Computed values

compound & symmetry & theory & V/N [Å^3/atom] & observed \\
\hline
orthorhombic TiTa6W5 & Amm2 & r2SCAN & 16.9 & - \\
Ni4SnAs3 & P-6m2 & r2SCAN & 14.8 & - \\
BaNi3V2O8(OH)2 & R-3m & r²SCAN+U & 11.6 & BaNi3V2O8(OH)2 (C2/m): volume 11.60 Å³/atom (293 K, diffraction) \\
tetragonal zinc tin antimonide & I-42d & r2SCAN & 31.5 & - \\
monoclinic rubidium ditungstate & P2_1/c & r²SCANh & 15.4 & - \\
tetragonal Sr4As2O & I4/mmm & r²SCANh & 27.4 & - \\
rhombohedral Zr2RhAl3 & R-3m & r2SCAN & 17.1 & - \\
Au2(SeO3)2(SeO4) & Cmc21 & r²SCAN+rVV10 & 14.5 & - \\
orthorhombic Pt3Cu4Ag & Pmmm & r2SCAN & 13.7 & - \\
Fe9Ir3B4 & Pm & r2SCAN & 10.6 & - \\
tetragonal Ca5Bi3O & I4/mcm & HSE06 & 28.7 & - \\
tetragonal CdZnGe2P4 & I-4 & HSE06 & 21.3 & - \\